Calculations on a sheet of GePbSnTe4 (in-plane εxx = εyy = +0.8%) with PW91 yield an average DOS within approximately ±0.2 eV of the Fermi level of 0.516 states/eV per atom.
With vdW-DF2, we obtain for Ag5NiSn2 (Pmm2) (at 9 GPa) a theoretical band gap of 0.00 eV.
With DFT-PBEsol, we obtain for HgZn2SeTe2 (P3m1) (at 4 GPa) a lattice parameter a of 4.188 Å, a unit-cell edge length c of 10.41 Å, a volumetric mass density of 6.989 g/cc, a ⟨dNN⟩ of 2.539 Å, a shortest Hg–neighbor distance in the first coordination shell of 2.573 Å and a distance from Hg to its farthest first-shell neighbor of 2.715 Å.
Calculations on C2WZr (P-6m2, hexagonal) with DFT-PBE yield an average DOS within approximately ±0.2 eV of the Fermi level of 0.634 states/eV per atom and a Fermi velocity averaged over the Fermi surface of 3.078 10⁵ m/s.
Calculations on BaHf2O6Sr (Fm-3m, cubic) with rSCAN (remark: doubtful) yield a direction-averaged hole mass mh (harmonic mean) of 1.244 m_0.
With GFN1-xTB (tight binding), we obtain for GeSi6C7 (R3m) (+0.5% uniaxial strain along [11-20]) a direction-averaged hole mass mh (harmonic mean) of 0.918 m_0.
With DFT-PBE, we obtain for CaCdAsBr (Pmm2) (at 1 GPa) a distance from Cd to its farthest first-shell neighbor of 2.559 Å and a volume strain εV of -5.654 %.
Calculations on CNZr2 (C2/c, monoclinic) with DFT-PBE yield an E_form of -1.39 eV atom⁻¹.
With DFT-PBEsol, we obtain for MnS (I-4m2, tetragonal) (-0.75% biaxial strain parallel to (001)) a maximum atom-resolved spin moment of 3.880 μ_B. Experiment gives unstrained MnS (α, Fm-3m) an ordered moment of 5 μB (for Mn, 4.2 K).
Calculations on ClOV (Pmmn, orthorhombic) (+0.75% biaxial strain parallel to (001)) with rVV10 yield a maximum atom-resolved spin moment of 1.503 μ_B, an energy difference ΔE with respect to the unstrained lattice of 1.117 meV per atom and an average in-plane stress (σxx + σyy)/2 (tensile > 0) of 1.386 GPa. When unstrained ClOV (Pmmn) is measured, the ordered moment is 1.3 μB (for V, 2 K, neutron powder diffraction).
With GFN1-xTB (tight binding), we obtain for C2Ge8SiSn (Cm, monoclinic) (+1.6% biaxial strain parallel to (010)) a V/N of 20.4 Å^3/atom.
Calculations on Mg2SSe (R3m) with DFT-HSE06 yield a theoretical band gap of 3.76 eV.
With DFT-PBEsol, we obtain for H2Sr (Fm-3m, cubic) an E_form of -0.55 eV atom⁻¹. Experiment gives H2Sr (distorted PbCl2 type, Pnma) a formation enthalpy of -42.3 kcal/mol, or -0.611 eV/atom.
With PET-OMat-S (machine-learned potential), we obtain for BiPSr3 (P-6m2, hexagonal) (remark: without LO-TO splitting) a maximum zone-center phonon frequency (no LO-TO splitting) of 226 cm-1.
Calculations on a sheet of In3GaSe3S with DFT (LDA) yield an EA of 4.45 eV.
Calculations on Co2Cu4Pt (R3m, rhombohedral) (-1.2% biaxial strain parallel to (0001)) with EAM (force field) yield an energy difference ΔE with respect to the unstrained lattice of 3.181 meV per atom and an average in-plane stress (σxx + σyy)/2 (tensile > 0) of -3.637 GPa.